Within SCAN, PtPb4 in P4/nbm, No. 125 (-1.5% biaxial strain in the (100) plane) is found to have a calculated band-gap energy of 0.00 eV. In experiments on unstrained PtPb4 (P4/nbm), the band gap is 0 eV (a metal, no gap).
Within DFT (PBEsol), MnFePtNi9 in Amm2, No. 38 (+3% uniaxial strain along [100]) is found to have a lattice parameter a of 3.631 Å, a lattice parameter b of 4.958 Å, a unit-cell edge length c of 14.87 Å, a crystallographic density Dx of 10.35 g cm⁻³, a mean NN distance of 2.435 Å and a distance from nickel to the closest atom in its first coordination shell of 2.410 Å.
Within DFT (PBE), FeCoPtNi in Pmmm, No. 47 (+2% uniaxial strain along [010]) is found to have a density of states within about 0.2 eV of the Fermi energy of 0.678 states/eV per atom, a Fermi-surface average of vF of 3.567 10⁵ m/s, a spin polarization ratio near the Fermi energy of -41.88 % and a largest local spin magnetic moment μ_spin of 2.848 Bohr magnetons.
Within DFT (PBE), LaBiAl2O6 in R32, No. 155 (-1.5% biaxial strain in the (0001) plane) (remark: doubtful) is found to have a harmonic average of the effective mass of holes over crystal directions of 1.991 m0.
spinel Y2MgSe4 was studied in MACE-MPA-0 (machine-learned potential), where its lowest optical phonon frequency at Γ (imaginary shown as negative) equals 49.48 1/cm.
PbZrS3 in P4mm, No. 99 was studied in HSE06@PBE, where its calculated band-gap energy equals 2.37 eV.
CsTlHfF6 in P3m1, No. 156 was studied in DFT (PBE), where its volume per atom equals 19.8 Å^3/atom.
Within PET-OMat-S (machine-learned potential), LiRhIn2 in Fm-3m is found to have a polycrystalline shear modulus in the Voigt-Reuss-Hill approximation of 31.15 GPa, an aggregate Young's modulus Y (VRH) of 83.38 GPa, a second-order elastic constant C11 of 101.5 GPa, a second-order elastic constant C12 of 78.08 GPa, a second-order elastic constant C44 of 58.50 GPa and an isotropic Poisson ratio (VRH) of 0.338.
RuBiCl in P3m1, No. 156 was studied in rev-vdW-DF2, where its ΔHf equals 0.09 eV per atom.
Within PBE+D3(BJ), NbWSe2Te2 in P3m1 (-1% biaxial strain in the (0001) plane) is found to have a volume per atom of 22.1 Å^3/atom.
Al2TeSe in R3m was studied in DFT-LDA, where its ΔHf equals -0.51 eV per atom.
NiTe2 in P-3m1 (on the lattice of PtTe2) was studied in r²SCAN+rVV10, where its density of states within about 0.2 eV of the Fermi energy equals 0.516 states/eV per atom and its Fermi-surface average of vF equals 5.108 10⁵ m/s.
Within DFT (PBEsol), HfSnO4 in Cmmm, No. 65 (+1.6% biaxial strain in the (010) plane) is found to have a lowest optical phonon frequency at Γ (imaginary shown as negative) of 111.0 1/cm and an average ε∞ of 4.631.
LaCo2BO6 in R32, No. 155 was studied in DFT (PBE) (remark: doubtful), where its unit-cell edge length c equals 14.41 Å.
Sr2CuO2I2 in I4/mmm, No. 139 (-2.4% uniaxial strain along [110]) was studied in PBE+D3(BJ), where its volume per atom equals 22.5 Å^3/atom.
Within r2SCAN meta-GGA, Ti3Al5 in Pmmm is found to have a density of states within about 0.2 eV of the Fermi energy of 0.522 states/eV per atom.
Within r²SCAN+rVV10, tin monocarbide in P3m1, No. 156 is found to have a ΔHf of 0.67 eV per atom.
Within DFT (PBEsol), MgCd2CoO4 in R3m, No. 160 (remark: not the ground state) is found to have a largest local spin magnetic moment μ_spin of 2.538 Bohr magnetons.
magnesium monosulfide in P6_3mc, No. 186 (-2.25% biaxial strain in the (11-20) plane) was studied in DFT (PBEsol) (remark: without LO-TO splitting), where its highest optical phonon frequency at Γ equals 397 1/cm. Measurements on unstrained MgS (Fm-3m) find a highest zone-centre phonon of 240 cm⁻¹ (infrared spectroscopy).
Within DFT (PBE), calcite calcium carbonate in R-3c, No. 167 is found to have a crystallographic density Dx of 2.615 g cm⁻³, a mean NN distance of 1.517 Å, a lattice parameter a of 5.054 Å, a unit-cell edge length c of 17.25 Å and an average nearest-neighbor distance at the 6-coordinate Ca site of 2.387 Å. Experimentally, it has a density of 2.71 g/cm³ (trigonal (marble)) and a = 4.99, c = 17.06 Å (calcite).
Within DFT (PBE), ScInN2 in Cm is found to have a CBM effective mass of 0.49 m0.
VOCl in Pmmn (-0.8% biaxial strain in the (001) plane) was studied in vdW-DF2, where its density of states within about 0.2 eV of the Fermi energy equals 0.668 states/eV per atom, its spin polarization ratio near the Fermi energy equals 100 %, its largest local spin magnetic moment μ_spin equals 1.956 Bohr magnetons, its strain energy per atom equals 1.165 meV atom⁻¹ and its mean in-plane stress σ∥ (positive = tensile) equals -1.427 GPa. In the lab, VOCl (Pmmn) shows an ordered moment of 1.3 μB (for V, roughly, at 2 K, by neutron diffraction, on a powder).
Within PET-OMat-S (machine-learned potential), TaNbP2 in P-6, No. 174 is found to have a second-order elastic constant C44 of 61.63 GPa.
Within MACE-MPA-0 (machine-learned potential), cubic trilithium antimonide (-2.4% biaxial strain in the (111) plane) is found to have a strain energy per atom of 6.501 meV atom⁻¹ and a mean in-plane stress σ∥ (positive = tensile) of -2.575 GPa.
Within DFT (PBE), Mg4TeSe3 in P-43m, No. 215 is found to have a CBM effective mass of 0.21 m0.
PbHfO2S in Pmm2, No. 25 (at 16 GPa) was studied in DFT (PBEsol), where its volume per atom equals 15.4 Å^3/atom.
Within LAK, PbTaSbO6 in F-43m, No. 216 is found to have a ΔHf of -2.21 eV per atom.
Within PET-MAD-S 1.6 (machine-learned potential), Ba2BiTaO6 in R-3, No. 148 is found to have a volume per atom of 15.8 Å^3/atom.
Within r²SCAN+rVV10, SnPtS4 in P-3m1, No. 164 is found to have a ΔHf of -0.55 eV per atom.
Within DFT-LDA, Ge4S2SeTe in Pm (remark: doubtful: it includes the strain energy of another functional's geometry) is found to have a ΔHf of -0.21 eV per atom.
cubic aluminium arsenide (+1.5% uniaxial strain along [111], other dimensions held) was studied in RPBE, where its harmonic average of the effective mass of holes over crystal directions equals 0.236 m0.
ideal beta-cristobalite silicon(IV) oxide (+1% biaxial strain in the (111) plane) was studied in Tersoff (force field), where its volume per atom equals 18.4 Å^3/atom. Experimentally, unstrained SiO2 (Fd-3m) has a volume of 15.04 Å³/atom (diffraction).